Calculated properties

## KNa₂As [#59]
HSE03 results
electron effective mass: 0.10 electron masses

## Ga₃Al₂P₂Sb₃ [#160]
DFT (r2SCAN) results
computed smallest direct gap: 0.517 eV

## MgTiNiCu [F-43m]
DFT (LDA) results
computed band gap: 0.00 eV

## SiBiTe3 [P-31m]
DFT (LDA) results
remark: without LO-TO splitting
highest zone-center phonon: 498 cm⁻¹

## Ta4Mo3 [P6/mmm], on the lattice of Ta4Cr3
DFT-PBEsol results
remark: without LO-TO splitting
highest zone-center phonon: 426 cm⁻¹

## ScCdAg₂ [#99]
DFT (r2SCAN) results
resistivity times mean free path, ρλ (in the basal plane): 12.15 10⁻¹⁶ Ω m²
resistivity times mean free path, ρλ (along c): 11.14 10⁻¹⁶ Ω m²

## Pb₃Si₂ [#166]
r²SCAN+SOC results
formation energy: 0.35 eV per atom

## Zr₃NiPdCuAl₃ [#174]
DFT-PBEsol results
lowest optical phonon at the zone centre (negative if imaginary): 128.7 cm⁻¹
resistivity from phonons at 300 K (in the basal plane): 114.4 μΩ cm
resistivity from phonons at 300 K (along c): 36.02 μΩ cm
electron-phonon coupling constant λ: 0.360
electrons' mean free path at 300 K: 4.304 nm

## Cu₂Pt [#227]
DFT (r2SCAN) results
electron-phonon coupling constant λ: 0.208
electrons' mean free path at 300 K: 21.18 nm

## Cu₂GaScS₄ [#121], using the Cu₂GaAlS₄ cell parameters
DFT-PBEsol results
remark: without LO-TO splitting
highest zone-center phonon: 407 cm⁻¹

## Co3Zn [P-6m2]
DFT (r2SCAN) results
density of states within about 0.2 eV of the Fermi level: 0.820 states/eV per atom
mean Fermi velocity: 2.845 10⁵ m/s
spin polarisation near the Fermi level: -65.10 %
largest spin moment on one atom: 1.906 μB

## BaPbGe₂O₆ [#225]
hybrid DFT (HSE06) results
volume: 11.6 Å³ per atom

## NiCu₆Zn [#123]
MACE-MPA-0 (machine-learned potential) results
elastic constant C44: 83.44 GPa
Poisson's ratio (Hill average): 0.332
longitudinal speed of sound in a polycrystal: 4.732 km/s
transverse speed of sound in a polycrystal: 2.373 km/s
elastic Debye temperature: 345.7 K

## Al₄PAs₃ [#6]
GFN1-xTB (tight binding) results
shear modulus (Hill average): 30.48 GPa
Young's modulus (Hill average): 79.56 GPa
Poisson's ratio (Hill average): 0.305
Vickers hardness (empirical estimate): 4.602 GPa
longitudinal speed of sound in a polycrystal: 5.567 km/s
transverse speed of sound in a polycrystal: 2.948 km/s

## Ni₂AuCu₃ [#123]
hybrid DFT (HSE06) results
lowest optical phonon at the zone centre (negative if imaginary): 93.08 cm⁻¹

## NbO [Pm-3m], +0.5% uniaxial strain along [111]
DFT (LDA) results
density of states within about 0.2 eV of the Fermi level: 0.391 states/eV per atom
energy relative to the unstrained cell: 0.301 meV/atom
uniaxial stress, positive in tension: 1.593 GPa

## VSi₂ [#63]
DFT (LDA) results
volume: 12.6 Å³ per atom
measured: VSi2 (P6422): volume = 12.82 Å³/atom (diffraction)

## InB₂P₂Sb [#156]
BEEF-vdW results
lowest optical phonon at the zone centre (negative if imaginary): 61.01 cm⁻¹

## Ta3Nb2W [Cmmm]
MS1 results
volume: 17.3 Å³ per atom

## TiRh₂Al₃ [#123], (001) in-plane biaxial strain of +1.5%, no out-of-plane cell relaxation
PET-OMat-S (machine-learned potential) results
lowest optical phonon at the zone centre (negative if imaginary): 101.9 cm⁻¹

## CrCu₅ [#123], using the CrNi₅ cell parameters
DFT (r2SCAN) results
mean distance to the nearest neighbour: 2.452 Å
mean distance from the Cu site to its 12 nearest neighbours: 2.463 Å

## Au₂InAl₃ [#115]
DFT (r2SCAN) results
lattice constant a: 4.324 Å
lattice constant c: 6.233 Å
density: 8.404 g/cm³
mean distance to the nearest neighbour: 2.642 Å

## ZnCu4S4Te [I-4]
MACE-MPA-0 (machine-learned potential) results
volume: 19.8 Å³ per atom

## Ni₂CuGa [#123]
DFT (r2SCAN) results
lattice constant a: 3.668 Å
lattice constant c: 3.362 Å
density: 9.199 g/cm³
mean distance to the nearest neighbour: 2.488 Å
shortest distance from Ga to its first shell of neighbours: 2.488 Å
longest distance from Ga to its first shell of neighbours: 2.594 Å